First-principles data

We ran HSE06 on GaPdSc in #62 and found that its calculated band gap is 0.00 eV.
When CoCuP2O7 in #5 (at 4 GPa) is calculated with r²SCAN, the calculated band gap is 0.00 eV.
When NbSeS in #6 is calculated with LAK, the calculated band gap is 0.00 eV.
We ran vdW-DF2 on ordered GeS0.5Se1.5 in #2 and found that its calculated band gap is 0.00 eV.
We ran vdW-DF-C09 on AlZn3La in #107 (at 2 GPa) and found that its calculated band gap is 0.00 eV.
When TiC in P-6m2 (on the lattice of WC) is calculated with PBEsol, the calculated band gap is 0.00 eV.
We ran PBEsol0 on niobium(III) nitride in #109 and found that its calculated band gap is 1.50 eV. When NbN (Fm-3m) is measured, the band gap is 0 eV (a metal, no gap).
When RuGdNaH6 in #216 is calculated with HSE06, the calculated band gap is 3.88 eV.
When tripotassium hexafluoroaluminate in #87 is calculated with SCAN, the calculated band gap is 7.29 eV.
When GaIn5As2Sb4 in #8 is calculated with optPBE-vdW, the calculated band gap is 0.00 eV.
When niobium diphosphide in #12 (+3% biaxial strain in the (001) plane, other dimensions held) is calculated with LDA, the calculated band gap is 0.00 eV.
We ran vdW-DF2 on Pd4NiIr in #38 and found that its calculated band gap is 0.00 eV.